* NiCuAl2 in Cm: PBE average volume per atom 12.9 A^3/atom
* SiGeO4 in C2221: PBEsol average volume per atom 14.6 A^3/atom
* In3GaP2Sb2 in Fmm2: PET-MAD-S 1.6 (machine-learned potential) average volume per atom 28.5 A^3/atom
* WMoSe4 in Cm: vdW-DF2 average volume per atom 23.5 A^3/atom
* ZrRuN2 in R-3m: MACE-MPA-0 (machine-learned potential) average volume per atom 10.9 A^3/atom
* AlAg in P4/mmm: EAM (force field) average volume per atom 16.7 A^3/atom [lab value: AlAg (R-3m): volume = 17.18 Å³/atom (diffraction)]
* AuInSeTe in R3m: PET-OMat-S (machine-learned potential) average volume per atom 32.1 A^3/atom
* Rb2CdI4 in I4/mmm: PET-MAD-S 1.6 (machine-learned potential) average volume per atom 45.9 A^3/atom
* SrHg in R-3m: PBEsol average volume per atom 30.1 A^3/atom [lab value: SrHg (Pm-3m): volume = 30.16 Å³/atom (diffraction)]
* Janus SnSSe: PBE+D3(BJ) average volume per atom 23.9 A^3/atom
* Sb4Se3Te3 in Cm: LDA average volume per atom 28.4 A^3/atom
* zinc-blende AgI: PBEsol average volume per atom 33.5 A^3/atom [lab value: volume = 34.31 Å³/atom (diffraction)]
* rhombohedral Bi2Se3: PBE+D3(BJ) average volume per atom 28.2 A^3/atom [lab value: volume = 28.38 Å³/atom (diffraction)]
* Hf2NiCu in Amm2: PBEsol average volume per atom 16.1 A^3/atom
* AgCuSn in I4/mmm: PBEsol average volume per atom 17.8 A^3/atom
* TlSbTe2 in R-3m: PBE average volume per atom 34.8 A^3/atom [lab value: volume = 32.93 Å³/atom (diffraction)]
* AgTe2Se in I4/mmm: r²SCAN average volume per atom 25.9 A^3/atom
* ScAlN2 in P4/mmm: LDA average volume per atom 9.7 A^3/atom
* GeSi2C2Sn in I-4m2: PET-OMAD-S (machine-learned potential) average volume per atom 15.3 A^3/atom
* orthorhombic NiGe: PBEsol average volume per atom 13.1 A^3/atom [lab value: volume = 13.40 Å³/atom (diffraction)]
* Sb4S3Se3 in P2_1/m: PBE+D3(BJ) average volume per atom 24.9 A^3/atom
* Rb2Sn2O3 in R-3m: LDA average volume per atom 21.5 A^3/atom [lab value: volume = 23.07 Å³/atom (diffraction)]
* InGaSe2 in R3m: PBE+D3(BJ) average volume per atom 26.7 A^3/atom
* Fe2B in I4/mcm: PBEsol average volume per atom 8.6 A^3/atom [lab value: volume = 9.24 Å³/atom (diffraction)]